Ba2HgS5 (Pnma): theory against experiment

### Volume
| source | value | notes |
|---|---|---|
| rVV10 | 28.01 Å³/atom | calculated |
| LDA | 25.62 Å³/atom | calculated |
| PBEsol | 26.7 Å³/atom | calculated |
| revPBE | 29.98 Å³/atom | calculated |
| vdW-DF-cx | 26.74 Å³/atom | calculated |
| HSE06 | 28.21 Å³/atom | calculated |
| PBE0 | 28.2 Å³/atom | calculated |
| PBE | 28.63 Å³/atom | calculated |
| B3LYP | 30 Å³/atom | calculated |
| r2SCAN | 28.11 Å³/atom | calculated |
| RPBE | 30.47 Å³/atom | calculated |
| r2SCAN+D4 | 27.64 Å³/atom | calculated |
| revPBE+D3 | 26.79 Å³/atom | calculated |
| BLYP | 30.81 Å³/atom | calculated |
| measured | 27.67 Å³/atom | 293 K, diffraction |